MgZn5O6 (space group C222), +0.8% biaxial strain in the (010) plane | PET-OMAD-S (machine-learned potential) | cell volume per atom: 11.9 Å3/atom
SbInO₃ (space group Pnma) | DFT (PBEsol) | cell volume per atom: 13.3 Å3/atom
LaLuO₃ (space group Pm-3m) | r2SCAN meta-GGA | cell volume per atom: 15.1 Å3/atom
C₄H₈I₄Sn (space group P-42₁c), at 3 GPa | rVV10 | cell volume per atom: 16.0 Å3/atom [observed: C4H8I4Sn (P-421c) at ambient pressure: volume = 19.25 Å³/atom (298 K, diffraction)]